DFT results

Task: estimate the DFT (r2SCAN) result for tetragonal Ga2Ta2Y (I4/mmm).
Answer: cell volume per atom 20 Å^3/atom

Task: estimate the r2SCAN+U result for triclinic Mn8O10Cl3 (P1).
Answer: cell volume per atom 14 Å^3/atom
In experiments on Mn8O10Cl3 (I4/mmm), the volume is 13.38 Å³/atom (diffraction).

Task: estimate the DFT (r2SCAN) result for tetragonal Hf2GeSb3 (P-4m2).
Answer: cell volume per atom 22 Å^3/atom

Q: What does DFT (r2SCAN) give for LiHgCdF6 (P312)?
A: The cell volume per atom is 13 Å^3/atom.

Task: estimate the DFT (r2SCAN) result for Ce3Rh2Si2 (Pbcm).
Answer: cell volume per atom 21 Å^3/atom

Task: estimate the r2SCAN+U result for BiMnGaO5 (Pbam).
Answer: cell volume per atom 12 Å^3/atom

Task: estimate the DFT (r2SCAN) result for tetragonal Pd9NiMn2 (P4/mmm).
Answer: cell volume per atom 15 Å^3/atom

Q: What does r2SCAN+rVV10 give for trigonal NpGaCaCl6 (P-31c)?
A: The cell volume per atom is 30 Å^3/atom.

Task: estimate the r2SCAN+U result for monoclinic CuZnS2O8 (P2_1/c).
Answer: cell volume per atom 11 Å^3/atom

Task: estimate the DFT (r2SCAN) result for NbCoPt2 (P4/mmm).
Answer: cell volume per atom 15 Å^3/atom

Q: What does r2SCAN+rVV10 give for rhombohedral SrNa4As2 (R-3m)?
A: The cell volume per atom is 25 Å^3/atom.

Q: What does r2SCAN+rVV10 give for monoclinic PaSrTl2Br8 (P2/m)?
A: The cell volume per atom is 38 Å^3/atom.

Q: What does r2SCAN+U give for MgGe4V2O12 (P1)?
A: The cell volume per atom is 12 Å^3/atom.

Task: estimate the DFT (r2SCAN) result for NbRh5Zn2 (I4/mmm).
Answer: cell volume per atom 14 Å^3/atom

Task: estimate the DFT (r2SCAN) result for orthorhombic Pd6Ni2Cr (Fmmm).
Answer: cell volume per atom 14 Å^3/atom

Q: What does DFT (r2SCAN) give for monoclinic PuY5S6 (C2/m)?
A: The cell volume per atom is 21 Å^3/atom.

Q: What does DFT (r2SCAN) give for tetragonal CuNi3U2Si4 (P-4m2)?
A: The cell volume per atom is 15 Å^3/atom.

Q: What does DFT (r2SCAN) give for monoclinic Be2Ba3O5 (P2_1/c)?
A: The cell volume per atom is 17 Å^3/atom.

Task: estimate the r2SCAN+rVV10 result for orthorhombic AsCl3 (P2_12_12_1).
Answer: cell volume per atom 27 Å^3/atom

Q: What does DFT (r2SCAN) give for orthorhombic Pd6Gd3Sb5 (Pmmn)?
A: The cell volume per atom is 21 Å^3/atom.

Q: What does r2SCAN+rVV10 give for K5IBr4 (I4/mmm)?
A: The cell volume per atom is 37 Å^3/atom.

Task: estimate the DFT (r2SCAN) result for antiperovskite PbYb3O.
Answer: cell volume per atom 22 Å^3/atom
In experiments on it, the volume is 22.94 Å³/atom (diffraction).

Q: What does r2SCAN+U give for orthorhombic FeBeF5 (Pnma)?
A: The cell volume per atom is 14 Å^3/atom.

Q: What does r2SCAN+rVV10 give for cubic InLaFr2Cl6 (Fm-3m)?
A: The cell volume per atom is 38 Å^3/atom.

Q: What does r2SCAN+rVV10 give for orthorhombic BiF3 (Cmcm)?
A: The cell volume per atom is 13 Å^3/atom.
As measured, BiF3 (Fm-3m) has a volume of 12.09 Å³/atom (295 K, diffraction).

Q: What does DFT (r2SCAN) give for BaSr2In2 (P4/mbm)?
A: The cell volume per atom is 40 Å^3/atom.

Task: estimate the DFT (r2SCAN) result for tetragonal Ag2BaBS4 (I-42m).
Answer: cell volume per atom 21 Å^3/atom

Q: What does r2SCAN+U give for monoclinic Zr2Ce5O12 (C2/m)?
A: The cell volume per atom is 15 Å^3/atom.

Q: What does r2SCAN+rVV10 give for triclinic C15H18N2O2S (P-1)?
A: The cell volume per atom is 9 Å^3/atom.

Q: What does DFT (r2SCAN) give for PrPt (Pnma)?
A: The cell volume per atom is 25 Å^3/atom.

Task: estimate the r2SCAN+rVV10 result for monoclinic AgTlRbCl6 (C2).
Answer: cell volume per atom 31 Å^3/atom

Task: estimate the DFT (r2SCAN) result for tetragonal Ir2RuTi3 (P4/mmm).
Answer: cell volume per atom 15 Å^3/atom